Calculated properties

| Crystal | Space group | Case | Functional | Remark | Result | observed |
|---|---|---|---|---|---|---|
| Ti2Nb3N6 | P63/mcm | (0001) surface | r²SCAN | - | work function 2.07 eV | - |
| (0001)-oriented hexagonal Er₆Pd₂Si surface | P-62m, no. 189 | - | r2SCAN+rVV10 | - | surface formation energy 1.18 J m-2 | - |
| hexagonal Al₅C₃N | P6₃/mmc, no. 194 | - | r²SCAN | - | calculated VBM–CBM gap 1.84 eV | Al5C3N (alloy, P63/mmc): band gap 2.2 eV |
| diopside (CaMgSi2O6) | C2/c | (110) surface | r2SCAN+rVV10 | - | surface formation energy 1.23 J m-2 | - |
| trigonal Hg₂TaF₆ | P-31c, no. 163 | - | r2SCAN+rVV10 | - | enthalpy of formation -2.66 eV atom⁻¹ | - |
| trigonal PtTe₅ | P-3m1, no. 164 | - | r2SCAN+D4 | - | enthalpy of formation -0.15 eV atom⁻¹ | - |
| (110)-oriented monoclinic GaAsO₃ surface | C2/c, no. 15 | - | r2SCAN+rVV10 | may be polar | surface formation energy 0.85 J m-2 | - |
| Ac5InAs4 | Cmcm | - | r2SCAN+rVV10 | - | enthalpy of formation -1.53 eV atom⁻¹ | - |
| SiH2S | Amm2 | - | r2SCAN+rVV10 | - | theoretical density 1.65 g cm⁻³; energy relative to competing phases 11 meV atom⁻¹; cohesive energy Ec 3.43 eV atom⁻¹ | - |
| (110)-oriented monoclinic PbSn₃O₈ surface | C2/c, no. 15 | - | band alignment in G0W0 (on r2SCAN's bands) | - | E_vac − E_VBM (G0W0, lowest-energy surface) 8.80 eV; electron affinity χ at the G_0W_0 level 6.33 eV | - |
| monoclinic Ca₈Ga₁₅AlO₃₂ | Pm, no. 6 | - | HSE | - | calculated band gap with SOC 5.19 eV | - |
| Co2Zn2N | P4/mmm | - | r²SCAN | - | bulk elastic modulus 166 GPa | - |
| (10-11)-oriented hexagonal Nb₂Co₃Ge surface | P6₃/mmc, no. 194 | - | r²SCAN | - | work function 3.98 eV | - |
| monoclinic V₄Mn₅Co | P2/m, no. 10 | - | r²SCAN | - | bulk elastic modulus 117 GPa | - |
| MnScN | P4/nmm | - | r²SCAN | - | net magnetization 0.01 μ_B/atom | - |
| KSc18B30Sb6 | P-31m | - | r²SCAN | - | mean atomic volume 13.6 Å³/atom | - |
| triclinic Ba₄Sr₄CaCd₃Mo₄O₂₄ | P-1, no. 2 | - | r²SCAN | - | calculated VBM–CBM gap 2.73 eV | - |
| orthorhombic Li₂HgGeO₄ | Pmn2₁, no. 31 | - | r²SCAN | - | theoretical density 6.15 g cm⁻³; energy relative to competing phases 12 meV atom⁻¹; cohesive energy Ec 4.05 eV atom⁻¹ | - |
| ThMg35B72 | P6/mmm | - | LDA | - | mean atomic volume 9.3 Å³/atom | - |
| orthorhombic Ca₄SnAs₄ | P2₁2₁2₁, no. 19 | - | r²SCAN | - | theoretical density 4.11 g cm⁻³; energy relative to competing phases 16 meV atom⁻¹; cohesive energy Ec 3.69 eV atom⁻¹ | - |
| (11-1)-oriented monoclinic Cs₂NH₂ surface | C2, no. 5 | - | r2SCAN+rVV10 | perhaps lowered by a distortion | surface formation energy 0.12 J m-2 | - |
| (10-10)-oriented hexagonal Sc₆As₅Se surface | P-6m2, no. 187 | - | r²SCAN | - | NH₃ adsorption energy ΔE_ads in the molecular state from r2SCAN -1.31 eV | - |
| trigonal Ru₃Zn₂Si | P-3m1, no. 164 | - | r²SCAN | - | bulk elastic modulus 225 GPa | - |
| hexagonal Hf₂PS₂ | P6₃/mmc, no. 194 | - | r2SCAN+rVV10 | - | enthalpy of formation -1.61 eV atom⁻¹ | - |
| trigonal Zr₇Te₁₂ | P3m1, no. 156 | - | r²SCAN | - | theoretical density 6.24 g cm⁻³; energy relative to competing phases 29 meV atom⁻¹; cohesive energy Ec 4.57 eV atom⁻¹; electronic DOS g(EF) 0.44 per eV per atom | - |
| cubic LaInPb₆ | Fm-3m, no. 225 | - | r²SCAN | - | enthalpy of formation -0.24 eV atom⁻¹ | - |
| tetragonal NiPb | P4/nmm, no. 129 | - | r²SCAN | - | theoretical density 10.49 g cm⁻³; energy relative to competing phases 231 meV atom⁻¹; cohesive energy Ec 3.50 eV atom⁻¹; electronic DOS g(EF) 0.74 per eV per atom | - |
| triclinic Cs₁₂As₄Se₁₁ | P1, no. 1 | - | HSE06+D3 | - | mean atomic volume 39.1 Å³/atom | - |
| tetragonal Ra₃GaN₃ | P4/mmm, no. 123 | - | r²SCAN | - | enthalpy of formation -0.43 eV atom⁻¹ | - |
| tetragonal AgTe | P-42₁m, no. 113 | - | r2SCAN+D4 | - | bulk elastic modulus 40 GPa | - |
| CaCu3O4 | Pm-3n | - | r2SCAN+U | - | rigidity modulus 70 GPa; modulus of elasticity in tension 184 GPa | - |
| cubic La₃Bi₅O₁₂ | I-43m, no. 217 | element: O, temperature: 1200, vacancies: 2 | PET-MAD corrected by r2SCAN+U, by classical dynamics | - | log₁₀ Dtr of O (or upper bound) at 1200 K for a vacancy fraction of 2% on its sublattice (classical MD, DFT-corrected potential) -6.51 cm²/s; base-10 logarithm of the partial ionic conductivity of oxygen at 1200 K with 2% of O sites unoccupied (value or upper bound) -1.17 log₁₀ of S/cm | - |